First-principles data

Ag<sub>2</sub>TeO<sub>3</sub> [Pma2, #28] was studied in HSE06@PBE, where its computed band gap equals 2.42 eV.
GeSn5 [P3m1] (-3% uniaxial strain along [0001]) was studied in LAK, where its computed band gap equals 0.00 eV.
Within HSE06@PBE, InAlP2 [P-4m2] is found to have a computed band gap of 2.27 eV. Experimentally, In0.5Al0.5P (zincblende random alloy, F-43m) has a smallest direct gap of 2.6 eV (film, low-temperature optical absorption).
Mg2CdSnO4 [Pm] (at 4 GPa) was studied in HSE06@PBE (remark: doubtful: the cells may differ in a second way, such as a distortion that only some of them made, so their differences needn't come from the stated change), where its computed band gap equals 1.65 eV.
ZnSnPAs [R3m, #160] was studied in PBEsol, where its computed band gap equals 0.00 eV.
Within PBE, Ge3SiO8 [P2] (+1% biaxial strain in the (001) plane, other dimensions held) is found to have a computed band gap of 1.91 eV.
Within PBE0@PBE, GeSiO4 [Cmmm] (+1.5% biaxial strain in the (001) plane) is found to have a computed band gap of 5.61 eV.
Within PBE, Sc2In2AlGaN6 [Pm] (+1% biaxial strain in the (010) plane) is found to have a computed band gap of 1.54 eV.